Simulation summary

| formula | symmetry | case | functional | remark | result | experiment |
|---|---|---|---|---|---|---|
| TiSTe | - | two-dimensional (2D) nanosheet | HSEsol | - | computed VBM–CBM gap 0.00 eV | - |
| ZrSeTe | - | two-dimensional (2D) nanosheet, uniaxial strain εyy = -0.8%, y in-plane and ⊥ shortest lattice vector | DFT-PBEsol | - | average nearest-neighbor distance ⟨dNN⟩ 2.731 Å; vertical height h between the lowest and highest atoms 3.404 Å; shortest Te–X distance (X in the first shell) 2.893 Å; maximum distance from Te to its first-shell neighbors 2.899 Å; in-plane transverse strain 0.127 % | - |
| Ga₂MgS₂Se₂ | C2 | - | DFT-PBE | - | directional harmonic mean hole mass ⟨1/mh*⟩⁻¹ 0.544 m₀ | - |
| Al₂In | I4/mmm | - | DFT (LDA) | - | mean atomic volume 18.8 Å^3/atom | - |
| A-type Y₂O₃ | - | - | revPBE | - | computed minimum vertical band gap 4.379 eV | Y2O3 (Ia-3): band gap 5.5 eV |
| anti-K2NiF4-type Ca₄Sb₂O | - | (001) biaxial strain, ε = -1% | PET-OMat-S (machine-learned potential) | - | E(ε) − E(0) 1.701 meV/atom; average in-plane stress (tensile positive) -1.060 GPa | - |
| D03-type AlCr₃ | - | - | DFT-PBE | doubtful | near-Fermi-level density of states (DOS, window half-width ≈ 0.2 eV) 0.356 states/eV per atom; mean Fermi velocity ⟨vF⟩ 2.148 10⁵ m/s; DOS spin polarization near EF -38.95 %; largest local spin magnetic moment μ_spin 2.148 Bohr magnetons | - |
| rutile TiO₂ | - | uniaxial strain ∥ [001]: -2.4% | PBE+D3(BJ)-ATM | without LO-TO splitting | highest phonon wavenumber at q = 0 (without LO–TO splitting) 794 cm⁻¹ | unstrained TiO2 (P42/mnm): highest zone-centre phonon 828 cm⁻¹ (300 K, polarised Raman) |
| ZrTiSi2 | Cmmm | - | DFT (LDA) | - | near-Fermi-level density of states (DOS, window half-width ≈ 0.2 eV) 0.522 states/eV per atom | - |
| Sn₄Ag₃Pt | P2/m | - | rVV10 | doubtful: it includes the strain energy of another functional's geometry | heat of formation -0.06 eV per atom | - |
| ordered Ga₀.₂₅Al₀.₇₅N | P4̄m2 | (110) biaxial strain, ε = -3.6% | DFT-r2SCAN | - | E(ε) − E(0) 28.68 meV/atom; average in-plane stress (tensile positive) -12.41 GPa | - |
| WSnSe4 | Pmn21 | - | rev-vdW-DF2 | - | mean atomic volume 24.5 Å^3/atom | - |